Simulation summary

| crystal | symmetry | system | method | heat of formation [eV atom⁻¹] | experimental value |
|---|---|---|---|---|---|
| rhombohedral AlIn3Se4 | R3m, #160 | - | r²SCAN+rVV10 | -0.7 | - |
| hexagonal NbNaN2 | P6_3/mmc, #194 | - | r²SCAN+rVV10 | -1.0 | - |
| orthorhombic Sn2Li | Cmce, #64 | treated as non-magnetic | r²SCAN | -0.1 | - |
| triclinic BeCO3·H2O | P1, #1 | - | r²SCAN+rVV10 | -1.7 | - |
| rhombohedral Sn4CdTe5 | R-3m, #166 | - | r²SCAN+rVV10 | -0.3 | - |
| Li5OsIrSi3 | R3m | - | r²SCAN | -0.4 | - |
| orthorhombic BeHf2Si | Amm2, #38 | - | r²SCAN | -0.7 | - |
| monoclinic LiSbS2 | Cc, #9 | - | HSE | -0.7 | - |
| cubic Mg2Y | Fd-3m, #227 | - | r²SCAN | -0.1 | Mg2Y (P63/mmc): formation enthalpy = -42.61 kJ/mol (calorimetry) |
| La3Ge | Pm-3m | - | r²SCAN | -0.4 | - |
| α-V2Pb3O8 | - | - | r²SCAN+rVV10 | -2.1 | V2Pb3O8 (P21/c): formation enthalpy = -2374 kJ/mol (298 K) |
| orthorhombic Ag2SO4 | Fddd | - | r²SCAN | -1.0 | formation enthalpy = -716 kJ/mol (298.15 K, evaluated thermochemical table) |